Computed values

## KBaFeH7 (P-421m, no. 113), spin polarisation off
DFT (r2SCAN) results
atomic volume: 14 Å^3/atom

## YbAsO4 (I41/a)
DFT (r2SCAN) results
atomic volume: 11 Å^3/atom
experimental value: YbAsO4 (I41/amd): volume 12.64 Å³/atom (293 K, diffraction)